We ran DFT-PBE on tetragonal Ruddlesden-Popper Sr3Hf2O7 ((001)-plane biaxial strain: -0.8%) and found that its mean atomic volume is 14.9 Å3/atom.
We ran PET-OMat-S (machine-learned potential) on InCuBr3 in P21/c and found that its mean atomic volume is 29.7 Å3/atom.
We ran SevenNet-0 (machine-learned potential) on Sc2InGaSe6 in R3, rhombohedral ((0001)-plane biaxial strain: +1%) and found that its mean atomic volume is 24.9 Å3/atom.
When CsCl-type InSb is calculated with DFT (LDA), the mean atomic volume is 25.1 Å3/atom. Measurements on InSb (F-43m) find a volume of 34.12 Å³/atom (diffraction).
We ran BLYP on SrMnO3 in Pm-3m (remark: not the ground state) and found that its mean atomic volume is 11.8 Å3/atom. As measured, SrMnO3 (P63/mmc) has a volume of 11.64 Å³/atom (diffraction).
When W3TiS6Se2 in Imm2, orthorhombic is calculated with rev-vdW-DF2, the mean atomic volume is 19.0 Å3/atom.
When LaRhGe3 in I4mm, tetragonal is calculated with PET-OMAD-S (machine-learned potential), the mean atomic volume is 19.3 Å3/atom.
We ran PET-MAD-S 1.6 (machine-learned potential) on ordered Ge0.5Si2.5N4 in Pm, monoclinic ((100)-plane biaxial strain: -3.6%) and found that its mean atomic volume is 10.2 Å3/atom.
When YTaO4 in P-4m2, tetragonal is calculated with MACE-MPA-0 (machine-learned potential), the mean atomic volume is 11.7 Å3/atom. When YTaO4 (P2/c) is measured, the volume is 12.25 Å³/atom (diffraction).
When PtPb4 in P4/nbm, tetragonal ((100)-plane biaxial strain: -2.25%) is calculated with DFT-PBE, the mean atomic volume is 27.6 Å3/atom. As measured, unstrained PtPb4 (P4/nbm) has a volume of 26.55 Å³/atom (diffraction).
When NaTlSb2Se4 in C2/m, monoclinic is calculated with PBE+D3, the mean atomic volume is 27.5 Å3/atom.
When Fe2PtPd3Ni2 in Amm2, orthorhombic (uniaxial [010] strain of +1.2%) is calculated with EAM (force field), the mean atomic volume is 13.1 Å3/atom.
When CoAg in P-6m2, hexagonal (AFM, alternating (0001) planes) is calculated with revPBE, the mean atomic volume is 15.0 Å3/atom.
When HfTiN2 in C2/m (+3% biaxial strain in the (100) plane) is calculated with MACE-MPA-0 (machine-learned potential), the mean atomic volume is 11.1 Å3/atom.
When ordered HgS0.5Se0.5 in Cm, monoclinic ((001)-plane biaxial strain: +2.4%) is calculated with optB88-vdW, the mean atomic volume is 29.1 Å3/atom.
When Na2SnWO6 in R-3, rhombohedral ((0001)-plane biaxial strain: +0.75%) is calculated with DFT-PBEsol, the mean atomic volume is 11.9 Å3/atom.
When CaAl2ZrO6 in R32 (at 4.5 GPa) is calculated with MACE-MPA-0+D3(BJ) (machine-learned potential), the mean atomic volume is 9.7 Å3/atom.
When Ba3B2N4 in P212121, orthorhombic ((001)-plane biaxial strain: +1.6%) is calculated with PET-MAD-S 1.6+D3(BJ) (machine-learned potential), the mean atomic volume is 19.4 Å3/atom. When unstrained Ba3B2N4 (P212121) is measured, the volume is 19.25 Å³/atom (diffraction).
When Al2AsSb in Pmn21 (-1.5% uniaxial strain along [010]) is calculated with DFT-PBEsol, the mean atomic volume is 25.8 Å3/atom.
We ran DFT-PBEsol on Ir4ZnAlB4 in C2/m, monoclinic and found that its mean atomic volume is 11.1 Å3/atom.
We ran SevenNet-l3i5+D3(BJ) (machine-learned potential) on ordered Sn0.5Si0.5O2 in P2, monoclinic and found that its mean atomic volume is 13.9 Å3/atom.
When BaSrTi2O6 in Fm-3m, cubic ((001)-plane biaxial strain: -0.75%) is calculated with DFT-PBE, the mean atomic volume is 12.5 Å3/atom.
When In4SbAs2P in P-42m, tetragonal ((110)-plane biaxial strain: -1%) is calculated with GFN1-xTB (tight binding), the mean atomic volume is 27.9 Å3/atom.
We ran DFT-PBE on orthorhombic NiGe in Pnma, orthorhombic (3 GPa) and found that its mean atomic volume is 13.4 Å3/atom. Measurements on NiGe (Pnma) at ambient pressure find a volume of 13.40 Å³/atom (diffraction).